Calculated properties

DFT (PBEsol) predicts that Al4 As3 In1 P2 (010) (Cm, No. 8) (4.0 Å film) has an ionization potential (IP) of 5.69 eV.

DFT (PBEsol) gives Ti on the I site (site 2 of 2) in a sheet of I4 In1 Li1 O12 (1 in 8) (remark: doubtful) an ionization potential (IP) of 6.90 eV.

DFT (PBEsol) gives Cs2 O4 U1 (100) (I4/mmm, No. 139) (10.9 Å film) an ionization potential (IP) of 3.40 eV.

hybrid DFT (HSE06) gives the (11-20) surface of CaSnO3 (R-3) (8.3 Å film) an ionization potential (IP) of 7.27 eV. Experimentally, CaSnO3 (Pnma) has an ionisation energy of 8.207 eV (film, 17 nm, in situ UPS).